Calculated properties

Calculations on Sr3SnS5 (space group Pbcn) (no spin) with DFT-r2SCAN yield a computed direct gap E_g^dir of 2.68 eV.
With r2SCAN+U, we obtain for Ca2 Na1 Ni2 O6 (space group C2/c) a bulk modulus K of 124 GPa.
With AFQMC on cohesion (against r2SCAN), we obtain for LiAlTiO4 (space group Imma) a ΔE_coh (AFQMC − DFT) of -0.05 eV per atom.
Calculations on Be2SiO4 (space group I-42d) with a learned potential, on a structure that the potential relaxed and DFT didn't yield a V_MLIP (MLIP-relaxed geometry, not DFT-relaxed) of 8.02 A^3/atom, a formation energy from a machine-learning potential on its own relaxed structure without DFT relaxation of -3.107 eV per atom and a ML-potential decomposition energy (negative if stable, structure relaxed by the potential and not by DFT) of 75 meV/atom. As measured, Be2SiO4 (R-3) has a volume of 8.75 Å³/atom (298 K, diffraction). As measured, Be2SiO4 (phenacite, R-3) has a formation enthalpy of -2149.3 kJ/mol (298 K).
Calculations on C1 Fe5 Ta1 (space group P4/mmm) with r2SCAN with spin-orbit coupling in second variation yield an orbital moment m_L of the most magnetic atom calculated with r²SCAN of 0.049 μB.
Calculations on Ba1 O5 Sn2 (space group C2/c) with DFT-r2SCAN yield a ρ of 6.05 g/cm^3, an E_compound − E_competing phases of 116 meV/atom and a cohesive energy (E_coh) of 4.97 eV per atom.
With PBEsol+DMFT at 600 K with a fixed double counting, paramagnetic, we obtain for Fe3 Lu1 Sc1 V1 (space group Cmc2₁) a computed paramagnetic-phase band gap from dynamical mean-field theory of 0.0 eV, a mass renormalisation factor within DMFT of 1.93, a Sommerfeld coefficient γ per formula unit from DMFT of 49.8 mJ/(mol K²), a largest DMFT instantaneous on-site magnetic moment (z component) of 2.02 μB and a largest dynamically screened local magnetic moment along a single axis in the paramagnetic phase (DMFT) of 0.83 μB.
Calculations on B1 Ba1 Cu1 Nd1 O5 (space group P4bm) with DFT-r2SCAN yield a shear modulus of elasticity of 63 GPa and a Young's modulus of 161 GPa.
Calculations on F7 La1 V1 (space group C2/c) with r2SCAN+U+rVV10 yield an E_form of -3.65 eV per atom.
With DFT-r2SCAN, we obtain for Si6 Zr1 (space group Cmcm) a ρ of 3.27 g/cm^3, an E_compound − E_competing phases of 140 meV/atom, a cohesive energy (E_coh) of 4.96 eV per atom and a DOS at the Fermi level of 0.18 per eV per atom.
With r2SCAN+U, we obtain for Mn2O3(OH) (space group Pm) an E_form of -1.75 eV per atom.
Calculations on B1 Co1 Te3 (space group P2₁) with r2SCAN+rVV10 yield a maximum atomic magnetic moment μ_max of 0.95 μB, a saturation magnetisation μ_0M_s of 0.00 T, an abs(P(E_F)) of 0.00 % and an E(lowest non-FM order) − E(FM) of -7 meV per magnetic atom.